Compound, System, Theory, Volume [Å³ per atom], measured
cubic strontium stannate, under 2.5 GPa pressure, PET-MAD-S 1.6 (machine-learned potential), 13.2, SrSnO3 (Pnma) at ambient pressure: volume = 13.07 Å³/atom (diffraction)